Calculated properties

compound, space group, case, method, remark, result, measured
Al2 Ca1 O6 Sn1, R32, -, r²SCAN, -, lattice constant a 5.202 Å; lattice constant c 12.78 Å; density 5.135 g/cm3; nearest-neighbor distance averaged over all atoms 1.936 Å; shortest center-to-vertex distance in the Ca coordination polyhedron 2.231 Å; maximum first-shell bond length around calcium 2.231 Å, -
O2 Si1, Ima2, -, PBE+D3, doubtful: it includes the strain energy of another functional's geometry, formation energy -2.78 eV/atom, "O2 Si1 (α): formation enthalpy = -910.7 kJ/mol (single crystal, 298.15 K, calorimetry)"
Ag3 In2 Ni3, R3m, at p = 3 GPa, WC, -, calculated band-gap energy 0.00 eV, -
Ge1 S4 Sn1, Cmmm, -, GGA-PBE, -, lowest optical-branch frequency at the BZ center (negative for an imaginary mode) -104.0 cm⁻¹, -
C2 Mo1 Si1, R3m, -, PET-OMat-S (machine-learned potential), without LO-TO splitting, maximum zone-center phonon frequency (no LO-TO splitting) 760 cm⁻¹, -
P2 W1, C2/m, +1% [001] uniaxial strain, PET-OMAD-S (machine-learned potential), -, volume per atom 14.5 Å^3/atom, unstrained P2 W1 (C2/m): volume = 14.60 Å³/atom (diffraction)
GePbCSn, P3m1, -, GGA-PBE, doubtful: it includes the strain energy of another functional's geometry, formation energy 0.85 eV/atom, -
CuBeP, P4/nmm, -, PET-OMat-S (machine-learned potential), -, formation energy -0.06 eV/atom, -